Calculated properties

[TPSSh] BiInCs₂I₆ (#225), +1.5% biaxial strain in the (111) plane: calculated smallest direct gap = 1.073 eV
[B1WC] Ga₂In₃P₄As (#119), at 6 GPa: calculated smallest direct gap = 1.813 eV
[r2SCAN+D3(BJ)] CCl₃F₃Sn (#12): calculated smallest direct gap = 4.322 eV
[r2SCAN+D3(BJ)] Pt₂HfS₂Se₄ (#164), on the lattice of TiPt2S2Se4 (remark: doubtful: the gap is so narrow that the bands may be crossed or inverted): calculated smallest direct gap = 0.893 eV
[r²SCAN] Zn₄Pb₂SSe₅ (#156): calculated smallest direct gap = 1.131 eV
[rVV10] Sr2LaNbO6 (C2/m): calculated smallest direct gap = 3.399 eV
[HSE] SrCaMg4Al4N8 (P1): calculated smallest direct gap = 3.626 eV
[HSE06+D3(BJ)] Pt₂SnSe₆ (#12): calculated smallest direct gap = 1.564 eV, reciprocal of the direction-averaged inverse hole effective mass = 0.431 m0
[DSH] C₂₀H₁₆Br₂ (#2), -1.6% biaxial strain in the (001) plane: calculated smallest direct gap = 5.686 eV
[vdW-DF2] Fr3RbCu4 (Pmmm), -1% biaxial strain in the (001) plane (remark: doubtful: the gap is so narrow that the bands may be crossed or inverted): calculated smallest direct gap = 0.151 eV
[HSE] chalcopyrite cadmium silicon arsenide, -2% uniaxial strain along [001]: calculated smallest direct gap = 1.469 eV, reciprocal of the direction-averaged inverse hole effective mass = 0.178 m0, ΔE vs. the undeformed cell = 1.639 meV atom⁻¹, axial stress under uniaxial loading (tensile positive) = -1.004 GPa; vs experiment: unstrained CdSiAs2 (I-42d): band gap = 1.55 eV
[TM] MgB₂GeO₆ (#148), +1.5% shear strain between [1-100] and [0001]: calculated smallest direct gap = 4.765 eV